Computed values

TaNbO5 (space group #11), +1.12% shear strain between [100] and [010] / DFT-PBEsol / hole effective mass (harmonic mean over directions): 2.280 m_e / E_strain: 0.306 meV atom⁻¹ / shearing stress (τ): 0.646 GPa
ordered V3Ge0.5Si0.5 (space group #200) / DFT-PBE / atomic volume: 13 Å³ per atom
double perovskite Cs2AgInBr6 (space group Fm-3m) / DFT-r2SCAN / atomic volume: 34 Å³ per atom
O3-NaRhO2, -3% biaxial strain in the (0001) plane / DFT-PBEsol / atomic volume: 10 Å³ per atom [experiment: unstrained NaRhO2 (R-3m): volume = 10.75 Å³/atom (diffraction)]
In2GaAlO6 (space group #146) / PBE+D2 / hole effective mass (harmonic mean over directions): 1.942 m_e
perovskite lanthanum titanium trioxide (space group #62) / PET-OMat-S (machine-learned potential) / atomic volume: 13 Å³ per atom [experiment: volume = 12.52 Å³/atom (diffraction)]
RuCoNiAl (space group #216) / DFT-PBE (remark: doubtful) / density of states N(E) averaged over approximately E_F ± 0.2 eV: 0.990 states/eV per atom / spin polarisation in the vicinity of the Fermi level: 10.50 %
PtCu5 (space group R-3m) / DFT-PBE / a: 4.050 Å / lattice constant c: 19.60 Å / mass density: 9.179 g cm⁻³ / ⟨d_NN⟩: 2.424 Å
Ba2AgO6I (space group Fm-3m), at 12 GPa / DFT-r2SCAN (remark: doubtful: so small a gap may close between the k-points) / theoretical band-gap energy: 0.0 eV
Y6ScGaN8 (space group #12), -1% uniaxial strain along [001] / DFT-PBE / theoretical minimum direct energy gap: 0.656 eV
CoNiCu (space group P3m1), -3% uniaxial strain along [1-100], other dimensions held / DFT-PBEsol / magnetic moment per atom: 0.7 μB/atom
Ba2TiSnO6 (space group P4/mmm), -1.6% biaxial strain in the (100) plane / DFT-PBE / atomic volume: 13 Å³ per atom
La2CoIn8 (space group #123) / DFT-PBEsol / atomic volume: 24 Å³ per atom
Ge5Si9 (space group #160), -0.75% uniaxial strain along [0001] / DFT-PBE / theoretical band-gap energy: 0.5 eV
Ga3AsSb2 (space group #44), -0.5% uniaxial strain along [010] / DFT-PBEsol / atomic volume: 27 Å³ per atom
NiFe (space group #221) / DFT-r2SCAN (remark: doubtful) / average band velocity magnitude at E_F: 2.902 10⁵ m/s
IrCoAl2 (space group #123) / DFT-PBE (remark: doubtful) / average band velocity magnitude at E_F: 4.587 10⁵ m/s
cubic K2SiF6 (space group Fm-3m) / PET-OMat-S (machine-learned potential) / atomic volume: 16 Å³ per atom [experiment: volume = 14.47 Å³/atom (diffraction)]
ordered Cd0.625Hg0.375Te (space group #6), Pm order with 54% unlike pairs / DFT (LDA) (remark: doubtful: the gap is so narrow that the bands may be crossed or inverted) / theoretical minimum direct energy gap: 0.074 eV
SnGe (space group R-3m), +3% biaxial strain in the (0001) plane / DFT-PBEsol / a: 4.453 Å / lattice constant c: 20.88 Å / mass density: 5.318 g cm⁻³ / ⟨d_NN⟩: 2.585 Å / min. Ge–1NN distance: 2.471 Å / distance from germanium to the furthest atom in its first coordination sphere: 2.700 Å
ordered Sn0.5Ge0.5Pb2 (space group #156), at 0.5 GPa / DFT-r2SCAN / density of states N(E) averaged over approximately E_F ± 0.2 eV: 0.194 states/eV per atom
CoNiSn2 (space group Pmm2) / DFT-PBE / formation energy from the elements: 0.0 eV atom⁻¹
HgPBr (space group Cm), +0.75% biaxial strain in the (001) plane / PBE+D3(BJ) / distance from mercury to the furthest atom in its first coordination sphere: 2.570 Å / (001) out-of-plane strain: -0.291 %
BeEr3CrS7 (space group #173) / DFT-PBE / atomic volume: 20 Å³ per atom
Al2SbAs (space group P3m1) / DFT-PBE (remark: without LO-TO splitting) / ω_max(Γ): 345 1/cm
GaAl2B2N5 (space group #160), -2.4% uniaxial strain along [0001] / optB88-vdW / theoretical minimum direct energy gap: 3.839 eV
HfZr (space group P-6m2), +2% biaxial strain in the (0001) plane, other dimensions held / DFT (LDA) / density of states N(E) averaged over approximately E_F ± 0.2 eV: 0.910 states/eV per atom / average band velocity magnitude at E_F: 3.035 10⁵ m/s / E_strain: 13.62 meV atom⁻¹ / direction-averaged in-plane stress σ_ip (positive for tension): 4.882 GPa
PbTiBr6 (space group P312) / r2SCAN+D3(BJ) / mass density: 4.594 g cm⁻³ / ⟨d_NN⟩: 2.580 Å / a: 7.034 Å / lattice constant c: 6.196 Å / average distance from the Ti site to its 6 nearest neighbors: 2.524 Å
YInGeSiO7 (space group #1), +2% biaxial strain in the (001) plane / DFT-PBE (remark: doubtful) / hole effective mass (harmonic mean over directions): 2.377 m_e
Hf2ZrSe6, sheet, +3% biaxial strain in its plane / DFT-PBEsol / E_vac − E_VBM: 5.8 eV
Ni2AsSb (space group P-6m2), at 2 GPa / MACE-MPA-0 (machine-learned potential) / atomic volume: 16 Å³ per atom
Ni4SiO7 (space group P63) / PBE+U / magnetic moment per atom: 0.0 μB/atom